Al<sub>2</sub>As<sub>3</sub>GaInP (Pm, no. 6)
functional: GGA-PBEsol
calculated energy band gap: 1.01 eV

Ag3PS4 (Pmn21)
functional: HSE06@PBE
calculated energy band gap: 2.24 eV
measured: optical gap 2.43 eV (at room temperature, by diffuse reflectance)

ordered Na<sub>0.5</sub>Li<sub>0.5</sub>Cl (R-3m, no. 166), (11-20) slab, film thickness 9.4 Å
functional: HSE06@PBE
calculated energy band gap: 5.92 eV

AlAsInSb (P3m1, no. 156)
functional: HSE06 hybrid DFT
calculated energy band gap: 0.72 eV

AlCaSi, (11-20) film, thickness: approx. 10 Å, indexing: ordered cell
functional: r2SCAN meta-GGA
calculated energy band gap: 0.00 eV

Li<sub>2</sub>NbO<sub>6</sub>Ta (R3, no. 146)
functional: GW (G0W0@PBE)
calculated energy band gap: 5.09 eV

BeS<sub>2</sub>TeZn<sub>2</sub> (Imm2, no. 44), (010) slab, film thickness 3.9 Å
functional: GGA-PBEsol
calculated energy band gap: 2.15 eV

Br<sub>2</sub>Cs<sub>2</sub>I<sub>4</sub>Sn (Imm2, no. 44)
functional: HSE06@PBE
calculated energy band gap: 1.00 eV
measured: Br2Cs2I4Sn (alloy, Fm-3m): optical gap 1.4 eV (film, UV-vis-NIR absorption edge)

Hg<sub>2</sub>Te<sub>3</sub>Zn (Imm2, no. 44), (010) slab, film thickness 13.3 Å
functional: HSE06 hybrid DFT
calculated energy band gap: 1.34 eV

Te<sub>4</sub>TiW, sheet
functional: GGA-PBEsol
calculated energy band gap: 0.00 eV

Bi<sub>2</sub>Te<sub>3</sub> (R-3m, no. 166), sheet, 3 ML
functional: HSE06@PBE
calculated energy band gap: 0.72 eV
measured: Bi2Te3 (rhombohedral tetradymite, R-3m): band gap 0.14 eV (film, 10 layers, 300 K, ARPES)

ordered PtSe<sub>1.5</sub>S<sub>0.5</sub>, sheet
functional: GGA-PBE
calculated energy band gap: 1.44 eV